Simulation summary

Formula  Symmetry  System  experiment  Theory  Remark  V/N [Å3/atom]
YNiHgSi2  I-4m2  -  -  HSE06  -  17
β-hafnium molybdate  C2/c  +3% uniaxial strain along [100]  -  PET-OMat-S (machine-learned potential)  -  13
monoclinic sodium ozonide  P2_1  -  NaO3 (Imm2): volume = 13.33 Å³/atom (diffraction)  r2SCAN  -  13
tetragonal Ti5In  P4/mmm  -  -  PET-MAD-S 1.6 (machine-learned potential)  -  18
monoclinic La4AlGa3  Cm  +2% biaxial strain in the (001) plane  -  r2SCAN  -  29
AlNbO4  Cmmm  -  -  r2SCAN  -  10
Ca2Ga3Zn  Cm  -  -  PET-OMAD-S (machine-learned potential)  -  20
Ga2Al5As4Sb3  R3m  -  -  N12  -  25
triclinic CsVOBrCl3  P1  -  -  PBEsol  -  28
trigonal ZrTi2Se6  P-3m1  -1.2% uniaxial strain along [1-100]  -  HSE06+D3(BJ)  -  21
tetragonal Hg4SeTe3  I-42m  -  -  r2SCAN  -  34
CaVO2H  P4/mmm  -  -  r2SCAN+rVV10  not the ground state; doubtful  10
orthorhombic CdZn4Se4Te  Imm2  -  -  r2SCAN  -  25
hexagonal hafnium diboride  -  +1% uniaxial strain along [1-100]  unstrained HfB2 (P6/mmm): volume = 9.90 Å³/atom (diffraction)  rSCAN  -  10
tetragonal Mg2Zn3O5  I-4m2  -2% biaxial strain in the (001) plane  -  r2SCAN  -  12
As2Se3  P-3m1  +0.8% biaxial strain in the (0001) plane  unstrained As2Se3 (P21/c): volume = 25.62 Å³/atom (diffraction)  optB86b-vdW  -  24
monoclinic Fr6H2BrCl3  Cm  -1.5% biaxial strain in the (100) plane  -  HISS  -  42
Pb4S3Se  Pmmm  -  -  WC  -  27
rhombohedral Na3TiF7  R3m  -  -  PBEsol  -  13
tetragonal Al4PAs2Sb  I-4  -  -  SevenNet-0+D3(BJ) (machine-learned potential)  -  23
MoMnFeAl  P4mm  +3.6% biaxial strain in the (100) plane  -  MS1  -  13
CdAgCl3  P-31m  -  -  HSE12s  doubtful: it relaxed to a cell whose proportions differ from the given one's by over 8%  27
tetragonal TiSn2  I4/mcm  -  -  HSE06  -  22
cubic YPd4Ag  F-43m  -  -  r2SCAN  -  17